Calculated properties

## Sr2CoCuP2 [P-6m2]
LDA results
density of states within about 0.2 eV of the Fermi energy: 0.665 states/eV per atom

## TaNb3AsP3 [Cm], P = 10 GPa
r²SCAN results
density of states within about 0.2 eV of the Fermi energy: 0.117 states/eV per atom

## Sc4NiPd2Zn [R-3m]
GGA-PBEsol results
density of states within about 0.2 eV of the Fermi energy: 0.741 states/eV per atom
Voigt–Reuss–Hill shear modulus: 34.41 GPa
Young's modulus (Voigt–Reuss–Hill average): 93.61 GPa
C11: 165.6 GPa
C12: 89.75 GPa
C13: 80.14 GPa

## TiNbO4 [I-4m2]
SCAN results
density of states within about 0.2 eV of the Fermi energy: 0.426 states/eV per atom
spin polarization P close to the Fermi level: 77.65 %
largest atomic spin magnetic moment: 0.497 Bohr magnetons

## Ta6V2Pd [Immm]
r²SCAN results
density of states within about 0.2 eV of the Fermi energy: 0.831 states/eV per atom

## ZrNi2Sb2 [I4/mmm]
LAK results
density of states within about 0.2 eV of the Fermi energy: 0.525 states/eV per atom

## L10 iron platinum [P4/mmm], shear strain of +3% between the [110] and [001] directions
r2SCAN+SOC results
density of states within about 0.2 eV of the Fermi energy: 0.624 states/eV per atom
largest atomic spin magnetic moment: 3.238 Bohr magnetons
max. abs. orbital moment on a single atom: 0.065 Bohr magnetons
experiment: FePt (P4/mmm): ordered moment 2.8 μB (for Fe, by neutron diffraction, on a bulk sample)

## Fe2Co [P-3m1]
WC results
density of states within about 0.2 eV of the Fermi energy: 0.730 states/eV per atom
average Fermi velocity: 3.827 10⁵ m/s
spin polarization P close to the Fermi level: -35.60 %
largest atomic spin magnetic moment: 2.518 Bohr magnetons

## Pt5Cu [P-62m], shear strain of +5.4% between the [0001] and [1-100] directions
GGA-PBEsol results
density of states within about 0.2 eV of the Fermi energy: 1.591 states/eV per atom
energy relative to the unstrained structure: 5.797 meV atom⁻¹
τ: 2.241 GPa

## CaReSb2 [P4/nmm], same cell size and shape as CaMnSb2
r²SCAN results
density of states within about 0.2 eV of the Fermi energy: 0.603 states/eV per atom

## CaLaAuZn [F-43m]
GGA-PBEsol results
density of states within about 0.2 eV of the Fermi energy: 0.684 states/eV per atom
average Fermi velocity: 4.206 10⁵ m/s
Voigt–Reuss–Hill shear modulus: 25.13 GPa
Young's modulus (Voigt–Reuss–Hill average): 65.99 GPa
C11: 86.18 GPa
C12: 45.19 GPa

## TaPt6Sn [P4/mmm], same cell size and shape as TaPt6Ga
TM results
density of states within about 0.2 eV of the Fermi energy: 0.506 states/eV per atom

## Ru3Ga [Pm-3m], same cell size and shape as Fe3Ga
revTPSS results
density of states within about 0.2 eV of the Fermi energy: 1.119 states/eV per atom
average Fermi velocity: 3.407 10⁵ m/s

## Ir5CuAl4 [P4/mmm]
r²SCAN results
density of states within about 0.2 eV of the Fermi energy: 0.242 states/eV per atom

## Ti6CoNi [P-6m2]
SCAN results
density of states within about 0.2 eV of the Fermi energy: 1.360 states/eV per atom

## AgCoNi2 [Imm2]
MVS results
density of states within about 0.2 eV of the Fermi energy: 1.173 states/eV per atom
average Fermi velocity: 2.353 10⁵ m/s
spin polarization P close to the Fermi level: -76.69 %
largest atomic spin magnetic moment: 1.974 Bohr magnetons